Q: What does MS2 give for Ti2AlRh (space group No. 123)?
A: The calculated energy band gap is 0.0 eV.

Task: estimate the HSE06 hybrid DFT result for Ba2Ga (space group No. 140).
Answer: bulk modulus K 17 GPa

Q: What does r2SCAN meta-GGA give for Ba4MgZn3Ge4 (space group No. 121)?
A: The DOS within ~0.4 eV of EF is 0.151 states/eV per atom, the highest Γ-point phonon frequency of the simulation cell is 262.4 1/cm and the energy of mixing ΔE_mix (reference states: BaMgGe and BaZnGe, both in space group P4/nmm) is 8.305 meV per atom.

Task: estimate the DFT (PBEsol) result for RbO3Br (space group No. 160) (remark: without LO-TO splitting).
Answer: ω_max(Γ) 772 1/cm

Q: What does r2SCAN+D3(BJ)-ATM give for Zn3BiI3 (space group No. 6) (remark: doubtful)?
A: The ⟨ε∞⟩ is 6.500 and the long-wavelength index of refraction (isotropic average) is 2.549.

Task: estimate the r2SCAN meta-GGA result for MoCr7 (space group No. 139) (under biaxial strain of +2% in the (001) plane).
Answer: average volume per atom 12 Å³ per atom

Q: What does DFT (PBEsol) give for Ga2Se3 (space group No. 8)?
A: The average volume per atom is 27 Å³ per atom.
Experiment gives Ga2Se3 (Cc) a volume of 24.56 Å³/atom (diffraction).

Task: estimate the PET-OMAD-S (machine-learned potential) result for NbSi2 (space group No. 63) (remark: without LO-TO splitting).
Answer: ω_max(Γ) 445 1/cm

Q: What does DFT (PBEsol) give for Na2GeMoN4 (space group No. 82) (uniaxial strain ε = +1.6% along [001]) (remark: without LO-TO splitting)?
A: The ω_max(Γ) is 957 1/cm.

Q: What does HSE06 hybrid DFT give for Ga5AlP4Sb2 (space group No. 25) (+1.5% biaxial strain parallel to (001), zero out-of-plane strain)?
A: The mean nearest-neighbor separation is 2.446 angstrom, the minimum first-shell distance around Ga is 2.385 angstrom and the longest center-to-vertex distance in the Ga coordination polyhedron is 2.633 angstrom.

Task: estimate the PBEsol+DMFT result for Hf2Ti3N4 (space group No. 164).
Answer: max. long-lived d moment (PM state) 0.165 μ_B, maximum short-time (τ = 0) d-shell moment 1.518 μ_B and quasiparticle mass enhancement factor m*/mb 1.181

Q: What does DFT (PBEsol) give for ZrTiC (space group No. 59)?
A: The electrical resistivity at 300 K is 44 μΩ-cm.